Calculated properties

According to WC, Ga4PAs3 in Amm2 has a calculated smallest direct gap of 0.592 eV. In the lab, Ga4PAs3 (alloy, F-43m) shows a band gap of 1.72 eV (film, photoluminescence).
At the DFT-HSE06 level, Cu2Se4Tl2Zr in #12 shows a calculated smallest direct gap of 0.941 eV.
According to DD-r2SCANH, LaYO3 (lanthanum yttrium oxide) in #148 (at 6 GPa) has a calculated smallest direct gap of 6.807 eV.
According to r2SCAN+D3(BJ), F6Se2SiZn3 in #164 has a calculated smallest direct gap of 3.463 eV.
At the DFT (LDA) level, a sheet of SnHgSe2 shows a calculated smallest direct gap of 0.359 eV.
At the DFT-HSE06 level, CuAu-type copper indium sulfide (+0.5% uniaxial strain along [110]) shows a calculated smallest direct gap of 1.239 eV, a median optical transition energy of 6.450 eV, a strain energy per atom of 0.082 meV atom⁻¹ and a longitudinal stress in uniaxial tension (+) or compression (−) of 0.229 GPa. In experiments on unstrained CuInS2 (chalcopyrite, I-42d), the band gap is 1.55 eV (single crystal, optical absorption).
According to DFT-HSE06, Ge4Si in #166 (-2% biaxial strain in the (11-20) plane) has a calculated smallest direct gap of 0.906 eV. In experiments on Si0.2Ge0.8 (hexagonal (lonsdaleite, 2H) random alloy, P63/mmc), the band gap is 0.57 eV (nanostructure, 4 K, photoluminescence).
According to GW (G0W0@PBEsol), beta-acetonitrile (C2H3N) in Cmc21 (at 1 GPa) has a calculated smallest direct gap of 10.36 eV.
At the B1WC level, Hf4S7Se3Sn in #156 (+2.4% uniaxial strain along [11-20]) shows a calculated smallest direct gap of 2.088 eV.
At the GLLB-SC level, Cl2HfSe in #160 shows a calculated smallest direct gap of 3.033 eV.
According to HSE06+D3, C20H8S2 in P21/c (at 4 GPa) has a calculated smallest direct gap of 2.572 eV.
At the DFT-r2SCAN level, Ag2Se3Si in #9 shows a calculated smallest direct gap of 1.660 eV.